- CsSbP2O8 (space group P-3), -0.8% uniaxial strain along [0001]: PBEsol average volume per atom 15.6 Å3/atom [experiment: unstrained CsSbP2O8 (P-3): volume 15.50 Å³/atom (293 K, diffraction)]
- BaCoFeF7 (space group C2): PBE+U highest spin magnetic moment among all atomic sites 4.410 μ_B
- MnFe2Ni3 (space group Pmmm), -1.5% equibiaxial strain in (100): MEAM (force field) energy relative to the unstrained structure 5.359 meV atom⁻¹, average in-plane stress (tensile positive) -5.035 GPa
- AgAl3 (space group I4/mmm): PBEsol a 4.038 angstrom, c-axis length 8.067 angstrom, crystal density 4.767 g cm⁻³, mean nearest-neighbour distance 2.854 angstrom
- CoAg3Cu2Sn6 (space group P-3m1), ε_[11-20] = +3%, uniaxial: PBEsol average lateral strain -1.139 %
- InNbO4 (indium niobate) (space group Cmmm): mBJ average electron effective mass 0.99 m_e
- HfWO5 (space group Pmn21): MACE-MPA-0 (machine-learned potential) shear modulus (VRH average) 66.91 GPa, VRH-averaged elastic modulus E 177.8 GPa, Poisson's ratio (Voigt–Reuss–Hill average) 0.329, longitudinal sound speed in the polycrystalline material 6.066 km/s, transverse sound velocity vt of the polycrystalline aggregate 3.065 km/s, ΘD (elastic) 417.3 K
- Mn3Al (space group I4/mmm): revPBE magnetization M 0.43 Bohr magnetons per atom
- ZnSn4SeTe4 (space group I4mm): PET-MAD-S 1.6 (machine-learned potential) average volume per atom 30.0 Å3/atom
- InAlSb2 (space group P-4m2): PBE average volume per atom 32.9 Å3/atom
- WMoS3Se (space group P3m1), +1.5% equibiaxial strain in (0001): PBE calculated bandgap 0.72 eV
- CoZnO2 (space group Cm), -1.5% biaxial strain in the (001) plane: PBEsol maximum first-shell bond length around oxygen 1.978 angstrom, lattice strain perpendicular to the (001) planes 1.416 %
- Zn2Al2O5 (space group P63/mmc), at 12 GPa: PBEsol+D3(BJ) calculated minimum vertical band gap 2.498 eV
- AlGaN2 (space group Pmma): LDA average volume per atom 14.7 Å3/atom
- CaIn2Si2 (space group P4mm), ε_[001] = +1.5%, uniaxial: PBE+D4 (remark: doubtful) density of states within about 0.2 eV of the Fermi energy 0.165 states/eV per atom
- SiSn (space group R3m): PBE0 calculated bandgap 1.51 eV
- VSn3S6Se2 (space group P2/m): LDA density of states within about 0.4 eV of the Fermi energy 0.371 states/eV per atom, degree of spin polarisation around EF 40.19 %, highest spin magnetic moment among all atomic sites 0.822 μ_B
- TlBr (thallous bromide) (space group Fm-3m), constrained to the TlI lattice: PET-OMat-S (machine-learned potential) longitudinal sound speed in the polycrystalline material 1.436 km/s, transverse sound velocity vt of the polycrystalline aggregate 0.886 km/s, ΘD (elastic) 81.78 K [experiment: unstrained TlBr (CsCl type, Pm-3m): longitudinal speed of sound 2.133 km/s (single crystal, 293 K, Hill average of single-crystal constants, ultrasonic pulse), transverse speed of sound 1.096 km/s (single crystal, 298 K, Hill average of single-crystal constants, ultrasonic pulse); unstrained TlBr (Pm-3m): Debye temperature 114 K (from elastic constants)]
- LiZrNbAu (space group Pmm2): r²SCAN calculated bandgap 0.00 eV
- Hg2ZnTe3 (space group C2), +2% biaxial strain in the (100) plane: r²SCAN average volume per atom 31.7 Å3/atom
- orthorhombic germanium monosulfide: rVV10 shear modulus (VRH average) 18.93 GPa, VRH-averaged elastic modulus E 47.02 GPa, Poisson's ratio (Voigt–Reuss–Hill average) 0.242
- Zn2AsI (space group R3m): PBE+D3(BJ) average volume per atom 26.9 Å3/atom
- SnSi3C2Ge2 (space group Pmm2): TPSS density of states within about 0.2 eV of the Fermi energy 0.218 states/eV per atom
- Ba2PbSn3O9 (space group P4/mmm): PBEsol average volume per atom 13.8 Å3/atom